Calculated properties

Within DFT (LDA), a magnesium-on-tin substitution (site 5 of 6) in Ge3Si5Sn6 (P1) (1 in 12) (remark: doubtful: it includes the strain energy of another functional's geometry) is found to have a substitution energy of 0.67 eV.
Within DFT-PBEsol, a tantalum-on-molybdenum substitution (site 2 of 2) in CaCdMo2O8 (I-4) (1 in 4) is found to have a lattice constant a of 5.221 Å, a lattice constant c of 11.05 Å, a mean distance from the doped site to its 4 nearest neighbours of 1.879 Å and a change in volume per atom of 0.017 %.
Within DFT-PBEsol, O6SiSnZn2 (R3) is found to have a mean electronic relative permittivity of 4.306, a long-wavelength refractive index (mean over directions) of 2.075 and a birefringence (extraordinary less ordinary index) of -0.076.
Within DFT-r2SCAN, a neutral silicon vacancy (site 9 of 11) in GeSi11 (Cm) (36-atom cell, Ge-rich) (remark: doubtful) is found to have a formation energy of 3.41 eV.
Within DFT (LDA), a 2D sheet of GaInS2 (R3m) (1 layer) (remark: doubtful) is found to have an ionization energy of 6.71 eV.
Within DFT-PBE, the CuAl2-type NiTa2(101) surface (7.5 Å film) (remark: doubtful: it includes the strain energy of another functional's geometry) is found to have a surface energy of 2.97 J/m2.
Within PET-OMAD-S (machine-learned potential), the neutral titanium self-interstitial in fcc Ti (27-atom cell, from the pure elements) is found to have a formation energy of 2.84 eV.
A neutral lead-on-barium antisite defect in Ba2O6PbZr (Fm-3m) (40-atom cell, from the pure elements) was studied in DFT-PBEsol, where its formation energy equals 4.53 eV.
Within DFT-PBE, a neutral Pd-on-Zn antisite (next to 8 Cd, 2 Pt and 2 Zn) in PdPtCd4Zn2 (Pmm2) (32-atom cell) is found to have a mean outward shift of the defect site's first shell of neighbours of -0.015 Å and a largest shift of a host atom of 0.139 Å.
A 2D sheet of Ge2SSe3 was studied in DFT-PBEsol (remark: doubtful), where its work function equals 5.53 eV.
Within PBE+D3(BJ), a neutral germanium vacancy (site 2 of 2) in Ge2O8SiSn (Imm2) (36-atom cell) is found to have a net spin moment of the cell of 3.998 μB and a largest spin moment on one atom of 0.858 μB.
Within PBE0@PBE, the MgO2Zn(11-20) surface (R3m) (8.1 Å film) is found to have a calculated smallest direct gap of 4.548 eV. In the lab, MgO2Zn (alloy, P63mc) shows a band gap of 4.5 eV (film).
Within DFT-PBEsol, HfN2Ti (Pmmn) is found to have a lowest optical phonon at the zone centre (negative if imaginary) of 130.1 cm⁻¹.
AlAsGaSb (I2_12_12_1) was studied in PET-MAD-S 1.6 (machine-learned potential), where its volume equals 25.9 Å³/atom.
Within PBE+D3(BJ), HfNbSe4 (P2/m) is found to have a volume of 22.1 Å³/atom.
A neutral silicon vacancy (site 3 of 3) in Ge7Si3 (Cm) (30-atom cell, Si-rich) was studied in SCAN (remark: doubtful: it includes the strain energy of another functional's geometry), where its formation energy equals 3.09 eV.
A zirconium-on-titanium substitution (site 1 of 2) in NTiW (Cm) (16.7% Zr) was studied in revTPSS, where its density of states within about 0.4 eV of the Fermi level equals 0.399 states/eV per atom.
Within revPBE+D3(BJ), a 2D sheet of BiSbSeTe2 (R3m) (2 layers) is found to have a calculated band gap of 0.50 eV.
A neutral antimony vacancy in a sheet of Sb2SeTe2 (35-atom cell) was studied in HSEsol, where its calculated widest gap near the Fermi level equals 0.858 eV, its calculated gap between filled and empty levels equals 0.075 eV and its largest spin moment on one atom equals 0.205 μB.
Within DFT-PBE, a vanadium-on-titanium substitution in Si2TiZr (Pmn2_1) (1 in 8) is found to have a lattice constant a of 3.725 Å, a lattice constant b of 6.741 Å, a lattice constant c of 5.174 Å, a mean distance from the doped site to its 7 nearest neighbours of 2.618 Å and a change in volume per atom of -0.693 %.
A tungsten-on-niobium substitution in Hf2N5NbTi2 (R3m) (1 in 4) was studied in DFT-r2SCAN, where its lattice constant a equals 3.107 Å, its lattice constant c equals 38.00 Å, its mean distance from the doped site to its 6 nearest neighbours equals 2.221 Å and its change in volume per atom equals -0.324 %.
MoSe2Te2Zr (Pm) was studied in rev-vdW-DF2, where its formation energy equals -0.65 eV/atom.
A 2D sheet of SbScSeTe2 (R3m) (1 layer) was studied in PET-MAD-S 1.6+D3(BJ) (machine-learned potential), where its cleavage energy equals 0.43 J/m2.
A neutral germanium vacancy (site 1 of 3) in Ge3Si5 (Pm) (32-atom cell) was studied in DFT-PBEsol (remark: doubtful: a label or description may not fit the structure that was computed), where its mean outward shift of the defect site's first shell of neighbours equals -0.605 Å and its largest shift of a host atom equals 1.998 Å.
Within PBE+D3(BJ), a 2D sheet of InSbTe3 (R3m) (1 layer) (remark: doubtful) is found to have an electron affinity of 4.89 eV.
An indium-on-germanium substitution in GeSb2Te4 (R3m) (1 in 4) was studied in DFT-PBE (remark: doubtful: it includes the strain energy of another functional's geometry), where its substitution energy equals -0.30 eV.
Within DFT-PBEsol, the AlGaInSb3(11-20) surface (P3m1) (6.7 Å film) (remark: doubtful) is found to have a work function of 4.72 eV.
Within DFT-PBE, the AuCoSi2(010) surface (Pmn2_1) (16.4 Å film) is found to have a density of states within about 0.2 eV of the Fermi level of 0.374 states/eV per atom.
Within PBEsol+D3(BJ), the Al4Ba(100) surface (I4/mmm) (11.3 Å film) (remark: doubtful) is found to have a density of states within about 0.2 eV of the Fermi level of 0.432 states/eV per atom.
La3LuO14Zr4 (R-3m) was studied in DFT-PBEsol, where its density equals 6.500 g/cm³, its mean distance to the nearest neighbour equals 2.135 Å, its lattice constant a equals 7.532 Å, its lattice constant c equals 18.41 Å, its mean distance from La to its 8 nearest neighbours equals 2.524 Å and its mean distance from Lu to its 8 nearest neighbours equals 2.455 Å.
LaFeO3 (Pm-3m) was studied in DFT-PBE, where its net magnetic moment equals 0.55 μB/atom. Experimentally, LaFeO3 (orthorhombic perovskite, Pnma) has a saturation moment per atom of 0.0088 μB (single crystal, in a saturating field, weak ferromagnetic moment of canted antiferromagnet).
the hexagonal CdSe(10-10) surface (11.2 Å film) was studied in DFT-r2SCAN, where its calculated band gap equals 1.59 eV. When bulk CdSe (P63mc) is measured, the band gap is 1.7 eV (300 K).